DFT results

According to DFT (PBE), the V$_{Ge}^{×}$ defect (next to 4 Ge) in SnGe$_2$ in P3m1, No. 156 (24 atoms/cell) has an electronic density of states near the Fermi level (within about 0.4 eV) of 0.248 states/eV per atom. At the SevenNet-l3i5 (machine-learned potential) level, AlIn3PAs3 in Amm2 shows a polycrystalline shear wave velocity of 2.397 km/s and a θ$_D$ from elastic constants of 264.5 K. At the PET-OMAD-S+D3(BJ) (machine-learned potential) level, an ultrathin sheet of ordered Hf$_{0.75}$Zr$_{0.25}$Se$_2$ in P2/m, No. 10 (2 monolayers) shows a cleavage energy E$_{cl}$ of 0.8 J/m². At the SevenNet-l3i5 (machine-learned potential) level, the Li$_{i}^{×}$ defect in orthorhombic strontium hydride (H-rich case, periodic cell with 24 atoms) shows an E$_f$ of 0.7 eV. According to DFT (PBEsol), Nb3W in Fm-3m has an electronic density of states near the Fermi level (within about 0.4 eV) of 1.038 states/eV per atom. At the MACE-MPA-0 (machine-learned potential) level, ZrSc$_3$InGa in P3m1, No. 156 shows a V/N of 22 A^3/atom. At the DFT (PBE) level, an ultrathin sheet of BiSbTe$_3$ shows a theoretical widest DOS gap near the Fermi level E$_F$ of 0.774 eV and a theoretical E$_{gap}$ (HOMO-LUMO) of 0.774 eV. At the DFT (r2SCAN) level, the α-cristobalite silica(001) surface (10.6 Å thick film) shows a theoretical direct band gap of 4.445 eV. Experimentally, bulk SiO2 (P42/mnm) has an optical gap of 8.75 eV (single crystal, 290 K, optical absorption threshold). According to rev-vdW-DF2, the W$_3$Ge$_2$Si$_4$(010) surface in Fmm2, No. 42 (13.9 Å thick film) has a work function φ of 4.6 eV. According to DFT (PBEsol), the In$_3$Ga$_2$P$_3$As$_2$(11$\bar{2}$0) surface in R3m, No. 160 (4.1 Å thick film) has a conduction band minimum below the vacuum level of 3.7 eV. At the PET-OMAD-S (machine-learned potential) level, the Bi$_{Pb}$ defect (site 1 of 3) in PbSnSe$_2$ in P1, No. 1 (site fraction 1/6) shows a substitution energy E$_{sub}$ of 0.6 eV. At the DFT (PBEsol) level, Sc$_2$TiSiO$_7$ in Cm, No. 8 shows a lowest ω$_{opt}$(Γ) (< 0 if imaginary) of 139.7 cm⁻¹. According to PBE0, the C$_{N}$ defect (next to 4 Ga) in Ga$_2$AlN$_3$ in P3m1, No. 156 (in-plane biaxial strain of +4.5%, (0001) orientation (pseudocubic {111}), 1-in-12 substitution) has a theoretical E$_{gap}$ (HOMO-LUMO) of 0.000 eV. According to DFT (PBEsol), the Pb$_{Al}^{×}$ defect in Pb$_2$AlNbO$_6$ in P4/mmm, No. 123 (40 atoms/cell) (remark: doubtful) has a M$_{tot}$ per cell of 0.099 μB and a largest single-site spin moment (m$_{max}$) of 0.022 μB. At the DFT (PBEsol) level, the (100) surface of chalcostibite CuSbS2 in Pnma (12.0 Å film) shows a conduction band minimum below the vacuum level of 4.8 eV. Experimentally, CuSbS2 (Pnma) has an electron affinity of 3.43 eV (XPS). According to DFT (PBEsol), the (100) surface of MgHg2Te3 in I-4m2 (4.6 Å film) has a conduction band minimum below the vacuum level of 3.8 eV. According to PET-OMat-S (machine-learned potential), FeCoNi in I4mm, No. 107 has a lowest ω$_{opt}$(Γ) (< 0 if imaginary) of 146.5 cm⁻¹. According to DFT (PBE), the titanium monosilicide(010) surface in Cmmm, No. 65 (8.1 Å thick film) (remark: doubtful: it includes the strain energy of another functional's geometry) has a γ$_{surf}$ of 1.1 J/m². At the DFT (r2SCAN) level, the Te$_{As}$ defect in cubic antiperovskite Ba$_3$NAs (x_Te = 12.5%) shows a unit cell dimension a of 5.419 angstrom, an avg. dopant–NN distance (12 neighbors) of 3.924 angstrom and a relative change in volume per atom of 0.350 %. At the hybrid DFT (HSE06) level, sodium yttrium sulfide in R$\bar{3}$m, No. 166 shows a theoretical widest DOS gap near the Fermi level E$_F$ of 3.272 eV and a theoretical E$_{gap}$ (HOMO-LUMO) of 3.272 eV. Experimentally, NaYS2 (R-3m) has a band gap of 4.01 eV (doped, band edge in photoluminescence excitation). At the DFT (PBE) level, the (010) surface of TaWO4 in Cmmm (7.1 Å film) shows a work function φ of 5.2 eV. At the rVV10 level, the F$_{i}^{×}$ defect in WMo$_3$Se$_4$Te$_4$ in Imm2, No. 44 (24 atoms/cell) shows a largest displacement of a host atom of 0.577 angstrom. According to DFT (PBE), the ordered Ga$_{0.75}$Al$_{0.25}$N(010) surface in Cm, No. 8 (8.0 Å thick film) has a theoretical direct band gap of 1.809 eV. As measured, Ga0.75Al0.25N (alloy, P63mc) has a band gap of 3.95 eV (film, 106 nm, 300 K, spectroscopic ellipsometry). At the DFT (r2SCAN) level, the O$_{i}^{×}$ defect in barium manganite in Pm$\bar{3}$m, No. 221 (40 atoms/cell) shows a M$_{tot}$ per cell of 0.000 μB and a largest single-site spin moment (m$_{max}$) of 2.366 μB. According to DFT (PBEsol), the ordered Cd$_{0.5}$Hg$_{0.5}$Te(11$\bar{2}$0) surface in R3m, No. 160 (4.6 Å thick film) has a mean nearest-neighbor separation of 2.743 angstrom, a vertical distance between the film's topmost and bottommost nuclei of 2.838 angstrom and a smallest interatomic separation of 2.741 angstrom. According to PBE+D3(BJ), HfSn$_2$S$_6$ in C2/m, No. 12 has a unit cell dimension a of 13.16 angstrom, a b-axis lattice constant of 3.639 angstrom, a lattice parameter c of 8.686 angstrom, a mass density of 5.008 g/cm^3, a mean nearest-neighbor separation of 2.559 angstrom and a β (conventional cell) of 104.2 °. According to DFT (PBEsol), a (11$\bar{2}$0) surface slab of LiSn$_2$As$_2$ (thickness: approx. 8 Å) has an electronic density of states near the Fermi level (within about 0.2 eV) of 0.311 states/eV per atom. At the PBE+D3(BJ) level, a sheet of Hf2SSe3 in C2/m (3 layers) shows a mean nearest-neighbor separation of 2.613 angstrom, a vertical height h between the lowest and highest atoms of 15.33 angstrom and a mean spacing of neighbouring layers of 6.052 angstrom. According to HSE06@PBE, the Y$_{La}$ defect (site 1 of 2) in La$_2$TaNbO$_8$ in C2, No. 5 (site fraction 1/4) has a theoretical widest DOS gap near the Fermi level E$_F$ of 5.785 eV and a theoretical E$_{gap}$ (HOMO-LUMO) of 5.785 eV. According to PBE0@PBE, In$_4$TeSe$_2$S in Pm, No. 6 has a theoretical direct band gap of 1.564 eV. At the DFT (PBEsol) level, FeSb2 in Pnnm shows a V/N of 19 A^3/atom. In the lab, it shows a volume of 20.32 Å³/atom (diffraction). At the DFT (PBEsol) level, InAl$_4$P$_3$As$_2$ in Imm2, No. 44 shows a direction-averaged hole mass m$_h$ (harmonic mean) of 0.286 m0, a shear modulus (VRH average) of 39.73 GPa, a Young's modulus (Voigt–Reuss–Hill average) of 101.7 GPa, a Poisson's ratio ν$_H$ in the Hill approximation of 0.280 and a calculated Vickers hardness (empirical relation) of 5.999 GPa.